First-principles data

crystal & symmetry & system & functional & remark & result & expt. \\
\hline
ordered Sc0.5Al0.5N & P-4m2 & - & DFT (PBEsol) & - & calculated band gap 2.06 eV & - \\
epsilon-zirconium dihydride & - & -2.4% uniaxial deformation along [100] & DFT (r2SCAN) & - & volume 9.1 Å³/atom & unstrained ZrH2 (I4/mmm): volume 9.25 Å³/atom (diffraction) \\
fcc copper & - & -1.6% (001) biaxial strain & DFT (PBEsol) & - & resistivity times mean free path, ρλ (in the basal plane) 6.494 10⁻¹⁶ Ω m²; resistivity times mean free path, ρλ (along c) 6.370 10⁻¹⁶ Ω m²; energy relative to the unstrained cell 2.815 meV/atom; mean in-plane stress, positive in tension -2.781 GPa & - \\
zinc-blende GaAs & F-43m & -1.2% uniaxial strain along [110] & HSE06@PBE & - & calculated smallest direct gap 1.101 eV & unstrained GaAs (zincblende, F-43m): band gap 1.4 eV \\
LaPb3Te4 & Pm-3m & - & rev-vdW-DF2 & - & energy of formation -0.68 eV/atom & - \\
PbAg2S2 & P-3m1 & - & DFT (PBEsol) & - & shear modulus (Hill average) 21.74 GPa; Young's modulus (Hill average) 59.18 GPa; elastic constant C11 100.1 GPa; elastic constant C12 58.32 GPa; elastic constant C13 55.81 GPa; elastic constant C33 98.64 GPa & - \\
rock-salt NbC & Fm-3m & at 10 GPa & DFT (PBEsol) & - & calculated band gap 0.00 eV & NbC (NaCl type, Fm-3m) at ambient pressure: band gap 0 eV (a metal, no gap) \\
2H-silicon carbide & P63mc & - & DFT (PBEsol) & - & elastic Debye temperature 1141 K & SiC (3-layer polytype, F-43m): Debye temperature 1110 K (calorimetric, T→0 limit from published cryogenic heat capacities) \\
KAg3Cl4 & Pm-3m & - & DFT (PBE) & doubtful: the cell and its end members may not have kept one structure & energy of mixing from AgCl and KCl in the Fm-3m structure 50.66 meV/atom & - \\
B3 beryllium telluride & - & -0.8% (001) biaxial strain & PW91+SOC & - & calculated band gap 1.59 eV & unstrained BeTe (F-43m): band gap 2.8 eV (indirect) \\
ordered Mg0.75Cd0.25Se & P-43m & - & mBJ & - & hole mass (harmonic mean over directions) 0.613 m_e & - \\
NaZn3 & Pm-3m & - & PBE+D3(BJ) & - & shear modulus (Hill average) 18.88 GPa; Young's modulus (Hill average) 49.71 GPa; elastic constant C11 61.34 GPa; elastic constant C12 37.14 GPa; elastic constant C44 25.43 GPa; Poisson's ratio (Hill average) 0.317 & - \\
rhombohedral antimony & R-3m & +1% (0001) biaxial strain & DFT (PBE) & - & volume 32.8 Å³/atom & unstrained Sb (R-3m): volume 29.99 Å³/atom (78 K, diffraction) \\
Na3OCl & Pm-3m & biaxially strained by +1.5% in the (001) plane, cell otherwise fixed & DFT (r2SCAN) & - & mean distance to the nearest neighbour 2.432 Å; shortest distance from Na to its first shell of neighbours 2.229 Å; longest distance from Na to its first shell of neighbours 2.262 Å & - \\
Hf2ZrCN2 & P-3m1 & - & PET-OMat-S (machine-learned potential) & - & bulk modulus 240 GPa & - \\
CaBGeH & P3m1 & - & PET-OMAD-S (machine-learned potential) & - & bulk modulus 81 GPa & - \\